Task: estimate the r²SCAN+rVV10 result for Nd2Zr2O7 (Fd-3m).
Answer: highest zone-center phonon frequency with LO-TO splitting 758 cm⁻¹

Q: What does r²SCAN give for Li3BO3 (P21/c)?
A: The binding energy per atom relative to free atoms is 5.20 eV per atom.

Q: What does r²SCAN+rVV10, corrected for spin-orbit coupling give for LiSn2As2 (R-3m)?
A: The enthalpy of formation is -0.3 eV per atom.

Task: estimate the revTPSS result for Tl3VS4 (I-43m).
Answer: V/N 27 Å^3/atom
When it is measured, the volume is 26.41 Å³/atom (diffraction).

Task: estimate the LDA result for alpha-Li2IrO3.
Answer: length of lattice vector a 4.909 Å, unit-cell edge length b 8.826 Å, unit cell dimension c 5.014 Å and unit-cell angle β 108.82 degrees
When Li2IrO3 (C2/m) is measured, a = 5.175, b = 8.936, c = 5.119 Å (single crystal, 295 K, single-crystal X-ray diffraction, on the paper's own axes).

Task: estimate the BLYP result for rock-salt NaCl (Fm-3m).
Answer: enthalpy of formation -1.9 eV per atom
Experiment gives it a formation enthalpy of -411 kJ/mol (298 K, thermochemical table).

Q: What does revPBE+D3 give for Ba2YCu4O8 (Cmmm)?
A: The magnetization M is 0.0 μ_B/atom.

Q: What does r²SCAN+D3 give for iseite (Mn2Mo3O8) (remark: D3 may have made this false)?
A: The calculated electronic band gap is 1.1 eV.

Q: What does HSE06 give for Re2C (P63/mmc)?
A: The enthalpy of formation is -0.1 eV per atom.

Task: estimate the r²SCAN+D3 result for D03 Fe3Si.
Answer: longitudinal sound speed 5.94 km s⁻¹, speed of sound (shear) 2.84 km s⁻¹ and Debye temperature 390 K
Measurements on it find a Debye temperature of 501 K (from elastic constants at 0 K).

Q: What does G₀W₀@r²SCAN, plus r²SCAN's shift by spin-orbit coupling give for alpha-GeSe (Pnma) (on the r2SCAN+rVV10 structure)?
A: The calculated electronic band gap is 1.5 eV.
Measurements on it find a band gap of 1.2 eV (optical).

Q: What does GGA-PBEsol give for C15 ScAl2?
A: The V/N is 18 Å^3/atom.

Q: What does PBE0 give for VOCl (Pmmn) (on the r2SCAN+U+rVV10 structure)?
A: The calculated smallest direct gap is 3.91 eV.
As measured, it has a band gap of 2.0 eV.

Task: estimate the r²SCAN0 result for EuMnO3 (Pnma).
Answer: calculated smallest direct gap 3.10 eV

Q: What does BEEF-vdW give for fersmite (CaNb2O6)?
A: The V/N is 13 Å^3/atom.
When it is measured, the volume is 12.41 Å³/atom (diffraction).

Q: What does HSEsol give for CaWO4 (I41/a)?
A: The elastic constant C33 is 137 GPa, the elastic constant C44 is 32.0 GPa and the elastic constant C66 is 38.5 GPa.
As measured, CaWO4 (I41/a) has a C33 of 135.6 GPa (4.2 K, ultrasound velocities), a C44 of 33.609 GPa (single crystal) and a C66 of 40.3 GPa (1.5 K, ultrasound velocities).

Q: What does BLYP give for C15 HfZn2 (Fd-3m)?
A: The longitudinal sound speed is 3.96 km s⁻¹, the speed of sound (shear) is 2.10 km s⁻¹ and the Debye temperature is 270 K.
As measured, it has a Debye temperature of 289 K (cubic Laves phase, MgCu2 type, polycrystal, calorimetric, at 0 K, zero field).

Q: What does vdW-DF3-opt2 give for pyrophanite (MnTiO3) (R-3)?
A: The spin magnetic moment of Mn is 3.86 μB.
As measured, it has an ordered moment of 4.55 μB (trigonal, for Mn, 4.2 K).

Task: estimate the MS2 result for Sm2Mn3Sb4S12 (C2/m) (remark: in its own antiferromagnetic order; 4f moments left out).
Answer: magnetization M 0.0 μ_B/atom

Q: What does PBE0 give for ZrSiO4 (I41/amd)?
A: The total (electronic + ionic) dielectric constant is 12.
Experiment gives ZrSiO4 (I41/amd) a static permittivity of 12 (zircon, ceramic, approximate value).

Q: What does r²SCAN give for rock-salt MgS?
A: The V/N is 18 Å^3/atom.
In experiments on it, the volume is 17.61 Å³/atom (diffraction).

Q: What does GGA-PBE give for K2Mg(CO3)2 (R-3m)?
A: The elastic constant C33 is 48.5 GPa, the elastic constant C44 is 12.5 GPa and the elastic constant C66 is 48.8 GPa.

Q: What does r²SCAN+D3 give for L12 YPd3 (Pm-3m)?
A: The magnetization M is 0.0 μ_B/atom.

Q: What does HSE06+D3 give for Cs-I?
A: The elastic constant C33 is 2.7 GPa, the elastic constant C44 is 1.7 GPa and the elastic constant C66 is 1.7 GPa.
In the lab, it shows a C44 of 1.48 GPa (bcc, single crystal, 78 K).